| crystal | symmetry | case | functional | cell volume per atom [A^3/atom] | expt. |
|---|---|---|---|---|---|
| stishovite (silicon(IV) oxide) | - | - | PET-MAD-S 1.6 (machine-learned potential) | 7.8 | volume = 7.75 Å³/atom (diffraction) |
| trilithium niobate | Pnma, #62 | - | GGA-PBEsol | 11.6 | Li3NbO4 (C2/m): volume = 9.48 Å³/atom (300 K, diffraction) |
| wurtzite InAs | P63mc | - | r²SCAN | 28.5 | InAs (F-43m): volume = 27.79 Å³/atom (diffraction) |
| sodium antimony hexafluoride | Fm-3m, #225 | - | MACE-MPA-0 (machine-learned potential) | 20.1 | volume = 17.13 Å³/atom (diffraction) |
| Nb8C5 | R-3m, #166 | - | r²SCAN | 13.3 | - |
| ordered LiCd0.5Zn0.5F3 | R3, #146 | -0.5% biaxial strain in the (11-20) plane | GGA-PBEsol | 11.0 | - |
| Sr2ScTaO6 | Amm2 | - | SevenNet-l3i5 (machine-learned potential) | 13.7 | - |
| Mg2Ni | I4/mcm, #140 | at 20 GPa | GGA-PBEsol | 13.8 | Mg2Ni (P6222) at ambient pressure: volume = 17.17 Å³/atom (diffraction) |
| GeSi2 | P-3m1, #164 | -2.4% uniaxial strain along [1-100] | PET-MAD-S 1.6 (machine-learned potential) | 20.7 | - |
| KFeZr2O6 | P4/mmm, #123 | - | CHGNet 0.3.0 (machine-learned potential) | 13.8 | - |
| Cd3Zn3S5Te | P3m1, #156 | - | GGA-PBE | 24.6 | - |
| ZrTi2PtSi4 | Pm | -1% biaxial strain in the (001) plane | PET-OMat-S (machine-learned potential) | 15.7 | - |
| TiCoNiAl | Pmmm, #47 | - | revPBE | 12.9 | - |
| YSc2InN4 | I4/mmm, #139 | - | revPBE | 13.0 | - |
| SnZnO2 | Pm, #6 | at 2 GPa | DFT-LDA | 13.9 | - |
| nickel | I4/mmm, #139 | - | PET-OMat-S (machine-learned potential) | 10.9 | Ni (Fm-3m): volume = 10.94 Å³/atom (diffraction) |
| chalcopyrite copper thiogallate | - | - | PET-MAD-S 1.6 (machine-learned potential) | 18.6 | volume = 18.72 Å³/atom (diffraction) |
| Ti5SiN8 | F-43m | -1% biaxial strain in the (001) plane | GFN1-xTB (tight binding) | 9.1 | - |
| Pt4B3 | C2/c, #15 | - | GGA-PBEsol | 11.7 | - |
| TiSnS4 | P-3m1, #164 | +1.6% biaxial strain in the (0001) plane | r²SCAN+rVV10 | 21.7 | - |
| zirconium monogermanide | Fm-3m, #225 | - | GGA-PBE | 20.6 | - |
| ordered Sc0.5Al0.5N | C2/m, #12 | - | PET-OMat-S+D3(BJ) (machine-learned potential) | 9.8 | - |
| diamond-cubic Ge | Fd-3m | - | GFN1-xTB (tight binding) | 24.4 | volume = 22.64 Å³/atom (298 K, diffraction) |
| CoAuTl2Al2 | R-3m | - | GGA-PBE | 21.7 | - |